We ran PBEsol on a nanosheet of SnSSe (on the lattice of PtSSe) and found that its average nearest-neighbor distance is 2.590 angstrom, its geometric thickness (center to center of the outermost atoms) is 3.296 angstrom and its avg. NN distance at the Sn site (6 neighbors) is 2.611 angstrom.
When orthorhombic In7P5As2 (Imm2) (Imm2 order with 43% unlike pairs) is calculated with HSE06+D3(BJ), the calculated energy band gap is 1.1 eV.
When orthorhombic AgCuAs2S2 (Pmn2_1) (-0.5% uniaxial strain along [100]) is calculated with PBE+D3, the density of states within about 0.4 eV of the Fermi energy is 0.092 states/eV per atom, the energy relative to the unstrained structure is 0.078 meV atom⁻¹ and the uniaxial stress (tension positive) is -0.302 GPa.
When NaCl-type SnSe is calculated with optB88-vdW, the longitudinal wave velocity of the polycrystalline aggregate is 3.897 km/s, the polycrystalline shear wave velocity is 2.243 km/s and the Debye temperature derived from elastic moduli is 242.1 K. Measurements on SnSe (Pnma) find a transverse speed of sound of 1.25 km/s (ultrasonic pulse echo) and a Debye temperature of 189 K (polycrystal, calorimetric, T^3 term of the low-temperature heat capacity). Measurements on SnSe (α, Pnma) find a longitudinal speed of sound of 2717 m/s.
When Rb2ScAgCl6 (P4/mmm) (+3% uniaxial strain along [110]) is calculated with PBE, the directional harmonic mean hole mass ⟨1/mh*⟩⁻¹ is 0.828 mₑ.
When trigonal PdMn2 (P-3m1) is calculated with PET-OMat-S (machine-learned potential) (remark: not the ground state), the elastic tensor component C44 is 50.62 GPa, the Poisson's ratio νH in the Hill approximation is 0.191, the longitudinal wave velocity of the polycrystalline aggregate is 4.382 km/s, the polycrystalline shear wave velocity is 2.709 km/s and the Debye temperature derived from elastic moduli is 364.3 K.
We ran PBE+D3(BJ) on monoclinic W2VS4Se2 (Cm) and found that its average volume per atom is 18 Å³ per atom.
We ran LDA on orthorhombic InOBr (Pmmn) and found that its calculated energy band gap is 1.8 eV.
We ran SevenNet-0 (machine-learned potential) on hcp Ag and found that its lowest zone-center optical phonon frequency (negative if imaginary) is 59.08 cm-1.
We ran r2SCAN+rVV10 on orthorhombic BN (Fmm2) and found that its calculated smallest direct gap is 5.178 eV. Experiment gives BN (hexagonal (layered), P63/mmc) a smallest direct gap of 6.42 eV (film, 300 K, photocurrent excitation spectroscopy).
We ran PBEsol on CsCl-type IrAl (remark: doubtful) and found that its mean Fermi velocity ⟨vF⟩ is 3.781 10⁵ m/s.
When monoclinic GeTi2O6 (C2) is calculated with MS2, the E_f is -2.6 eV atom⁻¹.
We ran MACE-MPA-0 (machine-learned potential) on rhombohedral AgLiTaNbO6 (R3) and found that its elastic tensor component C44 is 39.86 GPa, its Poisson's ratio νH in the Hill approximation is 0.290, its longitudinal wave velocity of the polycrystalline aggregate is 5.014 km/s, its polycrystalline shear wave velocity is 2.725 km/s and its Debye temperature derived from elastic moduli is 394.9 K.
When RuTiCN (P63mc) is calculated with PBEsol, the average volume per atom is 10 Å³ per atom.
We ran PBE on cubic FeSi (Fm-3m) (remark: not the ground state) and found that its volumetric mass density is 5.255 g/cc, its average nearest-neighbor distance is 2.367 angstrom, its a is 4.734 angstrom and its minimum nearest-neighbour distance for Fe is 2.367 angstrom. In experiments on FeSi (P213), the density is 6.1 g/cm³ (300 K).
When WC-type NbN (-2.4% biaxial strain in the (0001) plane, other dimensions held) is calculated with MACE-MPA-0 (machine-learned potential) (remark: without LO-TO splitting), the highest-frequency Γ mode without LO–TO splitting is 614 cm-1.
We ran PBEsol on tetragonal Sr2SnTiO6 (P4/mmm) (at 12 GPa) and found that its average volume per atom is 12 Å³ per atom.
When La2SSe2 (P-6m2) is calculated with LDA, the Debye temperature derived from elastic moduli is 154.1 K.
When trigonal InGa2P2As (P3m1) (at 2 GPa) is calculated with rev-vdW-DF2, the average volume per atom is 23 Å³ per atom.
We ran LDA on Ge2BiIn3Te8 (Pm) and found that its density of states within about 0.4 eV of the Fermi energy is 0.573 states/eV per atom.
We ran rev-vdW-DF2 on hexagonal NaC12 (P6/mmm) and found that its volumetric mass density is 2.260 g/cc, its average nearest-neighbor distance is 1.527 angstrom, its a is 4.299 angstrom, its unit-cell edge length c is 7.671 angstrom and its avg. NN distance at the Na site (12 neighbors) is 2.666 angstrom.
When orthorhombic SrSnS3 (Amm2) is calculated with PBE, the maximum distance from Sn to its first-shell neighbors is 2.648 angstrom.
When hexagonal MnVN2Br2 (P-6m2) (+1.5% biaxial strain in the (0001) plane) is calculated with rev-vdW-DF2, the out-of-plane strain ε⊥ for the (0001) orientation is -1.273 %.
When MnFePtNi (Pmmm) (+3% uniaxial strain along [100]) is calculated with LDA, the net spin moment is 1.6 μB/atom.